First-principles data

- NaRuO$_{2}$ in R-3m, uniaxial strain ε = -1.5% along [0001]: DFT-PBE largest spin moment on one atom 0.837 μB, energy relative to the unstrained cell 1.089 meV/atom, uniaxial stress, positive in tension -1.758 GPa
- La2FeAlO6 in P4/mmm: rSCAN (remark: doubtful) largest spin moment on one atom 3.941 μB
- TaNiGe in Pnma: DFT-PBE largest spin moment on one atom 0.000 μB
- beta-Mn$_{2}$V$_{2}$O$_{7}$, uniaxial strain ε = +2.4% along [010]: vdW-DF largest spin moment on one atom 4.395 μB, energy relative to the unstrained cell 1.731 meV/atom, uniaxial stress, positive in tension 1.748 GPa [measured: unstrained Mn2V2O7 (alpha, triclinic, P-1): ordered moment 5.19 μB (single crystal, for Mn, 4 K, single-crystal neutron diffraction refinement)]
- Mn$_{4}$ZnO$_{8}$ in C2/m: DFT-PBE largest spin moment on one atom 3.379 μB
- MnBiSbS$_{4}$, two-dimensional (2D) nanosheet: DFT-PBEsol largest spin moment on one atom 4.168 μB
- ilmenite-type MnNiO$_{3}$ in R-3, -0.8% biaxial strain parallel to (11-20): DFT-PBEsol largest spin moment on one atom 2.432 μB, energy relative to the unstrained cell 1.512 meV/atom, mean in-plane stress, positive in tension -3.053 GPa [measured: unstrained MnNiO3 (R-3): ordered moment 2.2 μB (for Mn, neutron diffraction)]
- LiCdCoF$_{6}$ in P-31c, FM state: DFT-PBE largest spin moment on one atom 2.990 μB
- Eu3Pd4As4 in Pmmm: PBE+U largest spin moment on one atom 6.720 μB
- MnTiCl$_{6}$, two-dimensional (2D) nanosheet, biaxial in-plane strain ε = -1.2%: PBE+D2 largest spin moment on one atom 4.179 μB
- NiCdTi2O6 in R3: WC largest spin moment on one atom 1.517 μB
- Fe$_{3}$Co$_{2}$NbO$_{8}$ in C2: DFT-r2SCAN largest spin moment on one atom 3.940 μB
- Fe$_{5}$Co$_{4}$Pd in P4/mmm, -2% biaxial strain parallel to (001): DFT-PBE largest spin moment on one atom 2.860 μB, energy relative to the unstrained cell 4.925 meV/atom, mean in-plane stress, positive in tension -3.438 GPa
- Ce$_{2}$SnS$_{5}$ in Pbam, -0.5% biaxial strain parallel to (100): DFT (LDA) largest spin moment on one atom 0.617 μB, energy relative to the unstrained cell 0.623 meV/atom, mean in-plane stress, positive in tension -0.819 GPa [measured: unstrained Ce2SnS5 (Pbam): ordered moment 1.15 μB (for Ce, in the basal plane, 1.8 K, SQUID magnetometry)]
- tetragonal Sr$_{2}$NiMoO$_{6}$: PBE0 (remark: not the ground state) largest spin moment on one atom 1.728 μB [measured: ordered moment 1.92 μB (for Ni, 2 K, neutron powder diffraction)]
- Cs$_{3}$K$_{3}$CoO$_{4}$ in P6$_{3}$mc: PBE+U largest spin moment on one atom 2.610 μB
- lithium copper vanadium oxide (LiCuV2O6) in C2/c: PBE+U largest spin moment on one atom 0.000 μB
- MnTi$_{2}$SnO$_{6}$ in R3, +2% biaxial strain parallel to (0001): DFT-r2SCAN largest spin moment on one atom 4.519 μB
- LiFePO$_{4}$ in Pnma, -0.5% biaxial strain parallel to (001): LAK largest spin moment on one atom 3.675 μB [measured: unstrained LiFePO4 (olivine, Pnma): ordered moment 3.93 μB (single crystal, for Fe, 10 K, single-crystal neutron diffraction)]
- goethite (HFeO$_{2}$), +1% biaxial strain parallel to (010): WC largest spin moment on one atom 3.627 μB [measured: unstrained HFeO2 (goethite, Pnma): ordered moment 3.8 μB (for Fe)]
- LiCrAsBr in P3m1, at the lattice parameters of LiCrAsI: PBEsol+U largest spin moment on one atom 3.730 μB
- Na$_{2}$MnFeO$_{3}$ in P2$_{1}$2$_{1}$2$_{1}$: DFT-r2SCAN largest spin moment on one atom 4.360 μB
- Eu$_{2}$Pt$_{2}$In in C2/c: PBE+U largest spin moment on one atom 6.740 μB
- NiHfO3 in R-3: DFT-PBE largest spin moment on one atom 1.578 μB
- SrCa4Fe2O8 in I4/mmm: DFT-r2SCAN largest spin moment on one atom 2.760 μB
- ZrNiC$_{2}$ in Pnma: DFT-PBE largest spin moment on one atom 0.000 μB
- SrMnF$_{4}$ in I4/mcm, at the lattice parameters of CaMnF$_{4}$: DFT-PBE largest spin moment on one atom 4.117 μB
- LiNi$_{2}$BiO$_{4}$ in C2/m: PBE+U largest spin moment on one atom 1.760 μB
- V2Te3 in R-3: DFT-HSE06 largest spin moment on one atom 2.411 μB
- Nb$_{7}$Ni$_{6}$B$_{8}$ in P6/m: DFT-PBE largest spin moment on one atom 0.000 μB
- Na5Cr2F13 in C2/m: PBE+U largest spin moment on one atom 2.100 μB
- Cs$_{2}$AgCr$_{3}$F$_{12}$ in R-3m: PBE+U largest spin moment on one atom 2.900 μB